{"compound": "TiMo5Ir2", "space_group": "P-4m2", "system": "+3% uniaxial strain along [100]", "method": "DFT-PBEsol", "DOS near EF (about ±0.2 eV) [states/eV per atom]": 1.056, "strain energy Es [meV/atom]": 17.10, "uniaxial stress (tension positive) [GPa]": 12.02}
{"compound": "hexagonal GaB2", "space_group": "P6/mmm, #191", "method": "MACE-MPA-0 (machine-learned potential)", "incompressibility [GPa]": 209}
{"compound": "Ti2ZnRh5", "space_group": "I4/mmm", "method": "BEEF-vdW", "DOS near EF (about ±0.2 eV) [states/eV per atom]": 0.686}
{"compound": "MgZn5Se2Te4", "space_group": "P3m1", "system": "+2.4% biaxial strain in the (0001) plane", "method": "GLLB-SC", "conduction-band effective mass [m_0]": 0.14}
{"compound": "Pt2RuAl4", "space_group": "R3m", "method": "DFT-HSE06", "calculated band gap [eV]": 0.00}
{"compound": "hexagonal Zr3TiSb2As2", "space_group": "P-6m2, #187", "system": "P3m1 order with 15% unlike pairs", "method": "MS0", "remark": "doubtful: it includes the strain energy of another functional's geometry", "enthalpy of formation [eV/atom]": -0.99}
{"compound": "orthorhombic Au7Ag2In2", "space_group": "Immm, #71", "method": "SCAN+rVV10", "DOS near EF (about ±0.4 eV) [states/eV per atom]": 0.298}
{"compound": "rhombohedral In3Ga4Sb3As4", "space_group": "R3m, #160", "system": "-2% biaxial strain in the (10-10) plane", "method": "DFT-r2SCAN", "lattice parameter along the a axis [Å]": 4.311, "c [Å]": 72.20, "crystallographic density Dx [g cm⁻³]": 5.624, "average nearest-neighbor distance [Å]": 2.541, "shortest As–neighbor distance in the first coordination shell [Å]": 2.427, "longest As bond length in the first coordination shell [Å]": 2.625}
{"compound": "Ni3Fe", "space_group": "Pmmn", "system": "-3% biaxial strain in the (001) plane", "method": "DFT (LDA)", "DOS near EF (about ±0.2 eV) [states/eV per atom]": 0.769, "spin polarization P close to the Fermi level [%]": -57.11, "maximum local spin moment [μB]": 2.806, "lab value": "unstrained Ni3Fe (Cu3Au type (L1_2), Pm-3m): ordered moment = 2.97 μB (for Fe, 298 K, neutron diffraction and magnetization)"}
{"compound": "C7H4BrNSe", "space_group": "P21", "method": "r2SCAN+D3(BJ)", "enthalpy of formation [eV/atom]": 0.08}
{"compound": "tetragonal ordered Cs0.5Na0.5Br", "space_group": "P4/nmm, #129", "system": "-1.5% biaxial strain in the (001) plane", "method": "DFT-HSE06", "remark": "doubtful", "direction-averaged hole mass mh (harmonic mean) [m_0]": 1.188}
{"compound": "trigonal Fe5In", "space_group": "P-3m1, #164", "method": "SCAN", "magnetization M [μ_B/atom]": 2.16}
{"compound": "tetragonal CrPd3", "space_group": "I4/mmm, #139", "method": "DFT-PBEsol", "magnetization M [μ_B/atom]": 0.66}
{"compound": "orthorhombic TaSi3C4", "space_group": "Amm2, #38", "method": "revTPSS", "DOS near EF (about ±0.2 eV) [states/eV per atom]": 0.262}
{"compound": "Ga7AlTeSe7", "space_group": "P3m1", "system": "+1% uniaxial strain along [1-100]", "method": "r2SCAN+D3(BJ)", "strain energy Es [meV/atom]": 0.640, "uniaxial stress (tension positive) [GPa]": 0.892}
{"compound": "tetragonal VCu", "space_group": "P4/mmm, #123", "system": "on the lattice of VNi", "method": "HISS", "DOS near EF (about ±0.2 eV) [states/eV per atom]": 0.529, "⟨vF⟩ [10⁵ m/s]": 5.522}
{"compound": "triclinic RbB3S5", "space_group": "P1, #1", "method": "PET-OMat-S (machine-learned potential)", "cell volume per atom [Å3/atom]": 23.1}
{"compound": "trigonal Au5Ag4Bi", "space_group": "P3m1, #156", "method": "LDA+SOC", "calculated band gap [eV]": 0.00}
{"compound": "γ′-Ni3Al", "system": "+1.6% uniaxial strain along [111], other dimensions held", "method": "DFT-PBEsol", "DOS near EF (about ±0.2 eV) [states/eV per atom]": 0.903, "⟨vF⟩ [10⁵ m/s]": 2.358, "spin polarization P close to the Fermi level [%]": -39.42, "maximum local spin moment [μB]": 0.258, "strain energy Es [meV/atom]": 3.342, "uniaxial stress (tension positive) [GPa]": 6.010, "lab value": "unstrained Ni3Al (cubic Cu3Au type (L1_2), Pm-3m): ordered moment = 0.075 μB (for Ni, magnetisation)"}
{"compound": "trigonal Ge2Bi2Te5", "system": "-0.8% biaxial strain in the (0001) plane", "method": "r2SCAN+rVV10", "out-of-plane strain normal to (0001) [%]": 0.787}
{"compound": "hexagonal YAuO2", "space_group": "P6_3/mmc, #194", "method": "DFT-r2SCAN", "enthalpy of formation [eV/atom]": -2.50}
{"compound": "rhombohedral Hf5Tl2N3", "space_group": "R-3m, #166", "method": "DFT-PBEsol", "calculated band gap [eV]": 0.00}
{"compound": "trigonal NiSb4Te7", "space_group": "P-3m1, #164", "system": "at 2 GPa", "method": "r2SCAN+rVV10", "remark": "doubtful: the average over energy may be far from the value at the Fermi level itself, and can even change the other way", "DOS near EF (about ±0.4 eV) [states/eV per atom]": 0.442}
{"compound": "orthorhombic Y2Co4SiGe", "space_group": "Amm2, #38", "system": "spins alternating (010) planes", "method": "DFT-HSE06", "magnetization M [μ_B/atom]": 0.00}
{"compound": "PuF3", "space_group": "P63/mmc", "system": "+1.6% uniaxial strain along [11-20]", "method": "DFT-HSE06", "magnetization M [μ_B/atom]": 1.25}
{"compound": "tetragonal NiGe", "space_group": "P4/mmm, #123", "system": "on the lattice of NiSi", "method": "DFT-PBEsol", "magnetization M [μ_B/atom]": 0.00}
{"compound": "cubic Au2CoSn", "space_group": "F-43m, #216", "method": "optPBE-vdW", "cell volume per atom [Å3/atom]": 17.8}
{"compound": "orthorhombic Ba3ZrTi2O9", "space_group": "Pmm2, #25", "system": "at 3 GPa", "method": "DFT-r2SCAN", "lattice parameter along the a axis [Å]": 4.056, "b-axis length [Å]": 12.04, "c [Å]": 4.117, "crystallographic density Dx [g cm⁻³]": 6.134, "average nearest-neighbor distance [Å]": 2.119, "shortest Zr–neighbor distance in the first coordination shell [Å]": 2.028}
{"compound": "tetragonal Ti2ZnGa", "space_group": "P4/mmm, #123", "method": "WC", "DOS near EF (about ±0.2 eV) [states/eV per atom]": 0.928, "⟨vF⟩ [10⁵ m/s]": 2.511}
{"compound": "tetragonal ZrCoGa5", "space_group": "P4/mmm, #123", "system": "on the lattice of LuCoGa5", "method": "PBEsol+SOC", "DOS near EF (about ±0.2 eV) [states/eV per atom]": 0.395}
{"compound": "Cd5ZnS2Te4", "space_group": "Cm", "system": "+3% biaxial strain in the (001) plane", "method": "DFT-r2SCAN", "direction-averaged hole mass mh (harmonic mean) [m_0]": 0.315, "⟨σ∥⟩ (tension positive) [GPa]": 2.316}
{"compound": "tetragonal TaAlW2Mo2", "space_group": "I4/mmm, #139", "method": "PET-OMat-S (machine-learned potential)", "cell volume per atom [Å3/atom]": 16.1}